- InAsO4 (I41/amd): SevenNet-0 (machine-learned potential) formation energy -1.39 eV per atom; vs measured: InAsO4 (phase not stated): formation enthalpy = -233.8 kcal/mol (298 K)
- monoclinic CdPbAsSb (Cc, #9): HSE06 (remark: doubtful: it includes the strain energy of another functional's geometry) formation energy -0.01 eV per atom
- orthorhombic CuInAl₂Ga₂O₈ (Imm2, #44): PBEsol formation energy -2.07 eV per atom
- trigonal BaMg₂AsSb (P3m1, #156): PET-OMAD-S (machine-learned potential) formation energy -0.84 eV per atom
- orthorhombic Ba₂MnO₃ (Immm, #71): LDA (remark: doubtful: it includes the strain energy of another functional's geometry) formation energy -2.64 eV per atom
- rhombohedral Mg₂Sc₃AlO₈ (R3̄m, #166): LAK (remark: doubtful: it includes the strain energy of another functional's geometry) formation energy -3.49 eV per atom
- triclinic Cd₂MgZn₃S₆ (P1, #1): LDA (remark: doubtful: it includes the strain energy of another functional's geometry) formation energy -0.90 eV per atom
- hexagonal SrSi₂ (P6₃/mmc, #194): r2SCAN-L formation energy -0.34 eV per atom; vs measured: SrSi2 (I41/amd): formation enthalpy = -120.9 kJ/mol (298 K, Knudsen effusion mass spectrometry and weight loss)
- rhombohedral In₅Al₂P₇ (R3m, #160): HSE06 (remark: doubtful: it includes the strain energy of another functional's geometry) formation energy -0.43 eV per atom
- cubic CaAgLaGa (F4̄3m, #216): PBEsol formation energy -0.42 eV per atom
- tetragonal Ga₄NPAs₂ (P4̄m2, #115): PBEsol formation energy -0.21 eV per atom
- Li4TeS3 (P1): r2SCAN formation energy -1.00 eV per atom
- cubic TaIrSi (F4̄3m, #216): WC (remark: doubtful: it includes the strain energy of another functional's geometry) formation energy -0.72 eV per atom
- trigonal ZrGe₂O₆ (P3̄1m, #162): LDA formation energy -2.62 eV per atom
- trigonal In₄NP₂Sb (P3m1, #156): LDA formation energy 0.02 eV per atom
- monoclinic Rb₂WO₂F₄ (C2/m, #12): PBEsol formation energy -2.57 eV per atom